First-principles data

Na2Si3B12 (P42/mmc) | r²SCAN+rVV10 | volume per atom 10 Å^3/atom
B2OS2 (R-3m) | rev-vdW-DF2 | volume per atom 13 Å^3/atom
CaGeAs2 (I-42d) | r²SCAN+rVV10 | volume per atom 25 Å^3/atom
LiB (P63/mmc) | DFT (r2SCAN) | volume per atom 11 Å^3/atom
ZnSiO3 (Pnma) | PBE0 | volume per atom 8 Å^3/atom [expt.: ZnSiO3 (C2/c): volume 11.05 Å³/atom (diffraction)]
NiLuSi (Pnma) | DFT (r2SCAN) | volume per atom 16 Å^3/atom
AlTc2Ti (Fm-3m) | DFT (r2SCAN) | volume per atom 14 Å^3/atom
SnPbLi2Te3 (R-3m) | r²SCAN+rVV10 | volume per atom 29 Å^3/atom
BaSr3O4 (R-3) | DFT (r2SCAN) | volume per atom 18 Å^3/atom
BeAg2SiO4 (Pc) | DFT (r2SCAN) | volume per atom 11 Å^3/atom
Mo7Nd7O30 (R-3) | r²SCAN+U | volume per atom 13 Å^3/atom
W4V2CaS12 (P-31m) | r²SCAN+rVV10 | volume per atom 19 Å^3/atom
FeNi2O4 (Fd-3m) | DFT (r2SCAN) | volume per atom 10 Å^3/atom
Ta2AcO6 (Cmmm) | r²SCAN+rVV10 | volume per atom 14 Å^3/atom
BeSiS3 (Cmc21) | HSE06+D3 | volume per atom 17 Å^3/atom
Bi3LaTe6 (C2/m) | hybrid DFT (HSE06) | volume per atom 39 Å^3/atom